DFT results

Sr$_{2}$CN$_{2}$F$_{2}$ (P$\bar{3}$m1), [1$\bar{1}$00] axis strained uniaxially by -1% by optPBE-vdW -> cell volume per atom 17 Å3/atom
LiBiOSe (P4/nmm) by DFT (PBEsol) -> cell volume per atom 17 Å3/atom
FeCo$_{2}$AlC (P4/mmm), -2% isotropic strain within the (100) plane by MACE-MPA-0 (machine-learned potential) -> cell volume per atom 10 Å3/atom
Ba2TiSnO6 (Fm-3m), at 1.5 GPa by DFT (PBEsol) -> cell volume per atom 13 Å3/atom
KCd$_{2}$InTe$_{4}$ (I$\bar{4}$2m) by MACE-MPA-0 (machine-learned potential) -> cell volume per atom 40 Å3/atom
MgZnO$_{2}$ (Pmmn), +0.75% isotropic strain within the (100) plane by DFT-LDA -> cell volume per atom 9 Å3/atom
titanium(II) sulfide (TiS) (P$\bar{6}$m2) by AM05 -> cell volume per atom 14 Å3/atom; vs measured: TiS (R-3m): volume = 14.86 Å³/atom (diffraction)
PdCu$_{2}$Ag (P4/mmm) by r2SCAN meta-GGA -> cell volume per atom 14 Å3/atom
HfWVN$_{3}$ (Imm2) by PET-OMat-S (machine-learned potential) -> cell volume per atom 11 Å3/atom
lithium aluminum iodide (LiAlI$_{4}$) (I$\bar{4}$), -1.5% isotropic strain within the (100) plane by WC -> cell volume per atom 39 Å3/atom
Zr$_{6}$CuIn (Pm$\bar{3}$) by DFT-LDA -> cell volume per atom 20 Å3/atom
NbCu (P4/mmm) by DFT-LDA -> cell volume per atom 14 Å3/atom
Ba$_{2}$ZnO$_{2}$Br$_{2}$ (C2/m) by DFT (PBEsol) -> cell volume per atom 24 Å3/atom
NbRu (P4/nmm) by PET-OMAD-S (machine-learned potential) -> cell volume per atom 16 Å3/atom; vs measured: NbRu (P4/mmm): volume = 15.88 Å³/atom (diffraction)
HfPdSn (Cmcm) by PET-OMAD-S (machine-learned potential) -> cell volume per atom 18 Å3/atom; vs measured: HfPdSn (F-43m): volume = 20.83 Å³/atom (diffraction)
NaIn$_{3}$P$_{2}$S$_{2}$ (P$\bar{4}$m2) by r2SCAN+D3(BJ) -> cell volume per atom 26 Å3/atom